Computed values

According to HISS, PdPBr (Cmcm, no. 63) has a calculated HISS band gap of 2.08 eV and a calculated difference between the lowest direct and fundamental band gaps (E_dir − E_g) in HISS of 0.03 eV.

At the HISS level, lithium magnesium germanate (Pmn2₁, no. 31) shows a calculated HISS band gap of 6.86 eV and a calculated difference between the lowest direct and fundamental band gaps (E_dir − E_g) in HISS of 0.00 eV. Experimentally, it has a band gap of 5.47 eV (orthorhombic Pmn2_1, powder, 300 K, diffuse reflectance spectroscopy).